First-principles data

| crystal | space group | case | experiment | theory | heat of formation [eV/atom] |
|---|---|---|---|---|---|
| MgHgO2 | R-3m | - | - | r²SCANh | -1.68 |
| PdFeTeO₆ | P312 | - | - | r²SCAN+U | -1.08 |
| PtTiF6 | R-3 | - | - | r2SCAN | -2.62 |
| La3As2O7Br | P42/mnm | - | - | r2SCAN | -2.83 |
| 1T-lithium vanadium disulfide | - | - | - | r2SCAN | -1.37 |
| Al₄MgCa | P6₃mc | - | - | r2SCAN | -0.17 |
| VCrTe₂I | Pnma | - | - | r²SCAN+rVV10 | -0.53 |
| W₄Ti | R3̄m | - | - | PBE | -0.09 |
| BaNa₂Se₂ | Pnma | - | - | r²SCAN+rVV10 | -1.59 |
| copper diselenide (CuSe₂) | Pa3̄ | - | CuSe2 (Pnnm): formation enthalpy = -43.1 kJ/mol, or -0.149 eV per atom (at 298 K, by calorimetry) | r2SCAN | -0.13 |
| ReCoCl₆ | P312 | - | - | r²SCAN+U+rVV10 | -0.93 |
| AuLa₂Ge₃ | P6/mmm | spin polarisation off | - | PBE | -0.78 |